Computed values

crystal	symmetry	system	method	remark	volume [Å³ per atom]	experiment
tungsten(IV) sulfide	#166	-	HSE06+D3(BJ)	-	16.5	WS2 (R3m): volume = 17.74 Å³/atom (diffraction)
Cs3AsO2S2	#44	-	PET-MAD-S 1.6 (machine-learned potential)	-	31.9	-
PoCl2	#225	-	MS1	-	28.9	PoCl2 (Pmmm): volume = 23.77 Å³/atom (diffraction)
ZrCoSn	#189	-	DFT (PBEsol)	-	17.0	volume = 17.48 Å³/atom (diffraction)
Sc2CrAuC	Cmmm	spins up-up-down	WC	doubtful	15.4	-
Co2PtFe4	#107	-	DFT (PBEsol)	-	11.6	-
Ruddlesden-Popper Ca3Ti2O7	-	(001) plane strained biaxially by +0.75%	DFT (PBEsol)	-	11.9	-
YCo3B2	P6/mmm	-	OFR2	-	10.6	volume = 11.01 Å³/atom (diffraction)